DFT results

[r²SCAN] tetragonal Cs2FI [P4/mbm, #127], I-site S, sublattice concentration 1/8: substitution energy E_sub = 2.46 eV
[PBE] monoclinic PtCoRu2Si8 [P2/m, #10]: volume = 14.9 Å³/atom
[PET-OMat-S (machine-learned potential)] CuPt-type AlInP2, In-site Sn, sublattice concentration 1/7: substitution energy E_sub = 0.56 eV
[MEAM (force field)] bcc Fe (110), t_film = 9.8 Å: specific surface energy = 2.35 J m⁻² [experiment: Fe (Im-3m): mean surface energy = 1.95 J/m² (in ultra high vacuum or helium)]
[PBEsol] tetragonal In3ScN4 [P4/mmm, #123], neutral In vacancy (site 2 of 2), -3% biaxial strain in the (001) plane, 32-atom supercell (remark: doubtful: the moment doesn't fit the electron count, so bands are partly filled on this k-mesh): net spin magnetic moment per cell = 0.578 μ_B, largest local spin magnetic moment μ_spin = 0.049 μ_B
[WC] orthorhombic MoWNb2 (010) [Cmmm, #65], t_film = 4.5 Å (remark: doubtful: it includes the strain energy of another functional's geometry): specific surface energy = 2.80 J m⁻²
[PBE] 6H-ZnS (10-10) [P63mc, #186], t_film = 11.1 Å: mean nearest-neighbour (NN) spacing = 2.267 Å, film thickness (nucleus to nucleus) = 10.50 Å, smallest interatomic separation = 2.103 Å
[PBEsol] rhombohedral BiPbAg2Li4 [R3m, #160]: bulk modulus = 46 GPa
[PBE] Ga3Al3AsP2Sb3 [P31m]: polycrystalline longitudinal elastic wave velocity v_l = 4.960 km/s, speed of sound (shear waves, polycrystal) = 2.865 km/s, elastic Debye temperature θ_D = 321.4 K
[PBEsol] trigonal WTaN2 (11-20) [P3m1, #156], t_film = 9.1 Å (remark: doubtful: the reference from which the result counts may be unsound): specific surface energy = 1.36 J m⁻²
[LDA] tetragonal Hf2LaKO6 [I-42m, #121], neutral La-on-Hf antisite defect, 40-atom supercell, referenced to the pure elements (remark: doubtful: it includes the strain energy of another functional's geometry): formation energy = 4.84 eV
[PBEsol] Mn3As2 [C2/m]: net magnetic moment μ = 1.13 μ_B/atom [experiment: net moment = 0.198 μB/atom (in a field of 10 kOe, at a low temperature, by magnetometry, on a powder)]